{"formula": "NiSi (nickel monosilicide)", "sg": "C2/m, monoclinic", "xc": "PET-OMAD-S (machine-learned potential)", "G_VRH [GPa]": 82.35, "VRH-averaged elastic modulus E [GPa]": 214.6, "Poisson's ratio (Hill)": 0.303, "polycrystalline longitudinal elastic wave velocity vl [km s⁻¹]": 6.910, "transverse sound velocity vt of the polycrystalline aggregate [km s⁻¹]": 3.675, "θD from elastic constants [K]": 536.8, "experiment": "NiSi (Pnma): Young's modulus 132 GPa (average for polycrystalline thin film), Debye temperature 497 K (single crystal, calorimetric, T^3 term of the low-temperature specific heat)"}